{"formula": "Os2B3C", "sg": "Pmn21", "xc": "PET-OMat-S (machine-learned potential)", "remark": "without LO-TO splitting", "top zone-centre optical mode [cm^-1]": 898}
{"formula": "ZnCdS2", "sg": "R3m", "xc": "PBEsol", "remark": "without LO-TO splitting", "top zone-centre optical mode [cm^-1]": 324}
{"formula": "HgCdTe2", "sg": "P-4m2", "xc": "r2SCAN", "remark": "without LO-TO splitting", "top zone-centre optical mode [cm^-1]": 143}
{"formula": "hexagonal diamond silicon", "case": "ε = +1% along [1-100], all other strain components zero", "expt.": "unstrained Si (4-layer polytype, P63/mmc): highest zone-centre phonon 516 cm⁻¹ (powder, Raman at room temperature)", "xc": "PW91", "remark": "without LO-TO splitting", "top zone-centre optical mode [cm^-1]": 495}